How well do first-principles methods describe PbO (Pbcm)?

Density
- calculated, HSE06: 8.52 g/cm³
- calculated, PBE: 8.27 g/cm³
- lab: 9.642 g/cm³ (orthorhombic)
- lab: 9.4 g/cm³ (massicot)
- lab: 9.66 g/cm³ (yellow)
- lab: 9.641 g/cm³ (massicot (β), X-ray density)

Volume
- calculated, PBE: 22.41 Å³/atom
- calculated, HSE06: 21.74 Å³/atom
- lab: 19.22 Å³/atom (diffraction)
- lab: 19.08 Å³/atom (diffraction)
- lab: 19.30 Å³/atom (diffraction)

Formation energy
- calculated, PBE: -1.078 eV/atom
- calculated, HSE06: -1.032 eV/atom
- lab: -217.8 kJ/mol, or -1.129 eV/atom (formation enthalpy, 298.15 K, yellow form)
- lab: -217.3 kJ/mol, or -1.126 eV/atom (formation enthalpy, massicot (yellow), 298.15 K)